Q: What does r2SCAN give for Ba4Cu2ZnMoO10 (No. 42)?
A: The average volume per atom is 15 Å^3/atom.

Task: estimate the PBE result for RbNaFe2O4 (No. 7).
Answer: average volume per atom 17 Å^3/atom

Q: What does PBE give for K3LuCl6 (No. 148)?
A: The average volume per atom is 35 Å^3/atom.

Q: What does r2SCAN give for CsSr2H5 (No. 140)?
A: The average volume per atom is 21 Å^3/atom.

Q: What does r2SCAN+rVV10 give for KMnTe2 (No. 119)?
A: The average volume per atom is 33 Å^3/atom.

Q: What does r2SCAN+U give for Ni2GeO4 (Fd-3m)?
A: The average volume per atom is 10 Å^3/atom.

Q: What does r2SCAN+rVV10 give for KAu3S2 (P-3m1)?
A: The average volume per atom is 25 Å^3/atom.

Q: What does r2SCAN give for MnO(SO4)·H2O (No. 12)?
A: The average volume per atom is 11 Å^3/atom.

Task: estimate the r2SCAN+rVV10 result for Bi2TeBr (No. 166).
Answer: average volume per atom 36 Å^3/atom

Q: What does r2SCAN give for Ti2ZnB2 (No. 65)?
A: The average volume per atom is 11 Å^3/atom.

Q: What does r2SCAN+U+rVV10 give for PbMnO(BO3) (No. 62)?
A: The average volume per atom is 12 Å^3/atom.
Measurements on it find a volume of 12.16 Å³/atom (diffraction).

Q: What does PBE give for BaPdTe (P63/mmc)?
A: The average volume per atom is 30 Å^3/atom.

Task: estimate the r2SCAN result for Gd2PdPt3Ge4 (No. 115).
Answer: average volume per atom 19 Å^3/atom

Q: What does r2SCAN+U give for Na3NiF6 (P21/c)?
A: The average volume per atom is 12 Å^3/atom.
As measured, it has a volume of 12.11 Å³/atom (diffraction).

Task: estimate the PBE result for Sc3Ni2Al3 (No. 189).
Answer: average volume per atom 17 Å^3/atom

Task: estimate the r2SCAN result for RbY2F7 (No. 65).
Answer: average volume per atom 17 Å^3/atom

Task: estimate the r2SCAN result for LaCuS2 (No. 205).
Answer: average volume per atom 23 Å^3/atom
When LaCuS2 (P21/c) is measured, the volume is 20.70 Å³/atom (diffraction).

Task: estimate the r2SCAN+U result for LiFeVO4F (No. 2).
Answer: average volume per atom 12 Å^3/atom

Q: What does r2SCAN+U give for MgV2O2(PO4)2 (No. 12)?
A: The average volume per atom is 12 Å^3/atom.

Q: What does r2SCAN give for Ti2V3P3 (No. 193)?
A: The average volume per atom is 13 Å^3/atom.

Q: What does r2SCAN give for NaSbSe2 (P21/c)?
A: The average volume per atom is 27 Å^3/atom.

Task: estimate the HSE06 result for Ag2SrSnSe4 (No. 23).
Answer: average volume per atom 28 Å^3/atom

Task: estimate the r2SCAN+U+rVV10 result for Rb2NaCrF5 (No. 123).
Answer: average volume per atom 17 Å^3/atom

Task: estimate the r2SCAN result for RbNa3PbO3 (No. 4).
Answer: average volume per atom 21 Å^3/atom